First-principles data

Formula, Space group, Functional, Average volume per atom [Å³/atom], observed
TeSe7, Pm-3m, PET-OMAD-S (machine-learned potential), 22.8, -
TaNbSb2O10, P1, GGA-PBE, 12.2, -
ordered In0.5Ga0.5P0.5As0.5, No. 160, LDA, 23.6, -
alpha-cristobalite SiO2, -, r²SCAN+rVV10, 13.5, "volume = 14.40 Å³/atom (338 K, diffraction)"
CsTiBr3, No. 194, PET-OMat-S (machine-learned potential), 33.4, volume = 32.27 Å³/atom (diffraction)
Sc2O3, C2/m, GGA-PBEsol, 11.9, Sc2O3 (Ia-3): volume = 11.96 Å³/atom (diffraction)
GaB5Sb3As3, No. 8, r²SCAN, 17.3, -
GeSiO4, Cc, SevenNet-l3i5 (machine-learned potential), 19.2, -
CsCdIBr2, No. 123, GGA-PBEsol, 35.6, -
CoPtNi, P3m1, EAM (force field), 12.2, -
InBGa4Al6Sb12, No. 8, GGA-PBEsol, 28.3, -
InB2Sb3, No. 44, PET-OMAD-S (machine-learned potential), 22.2, -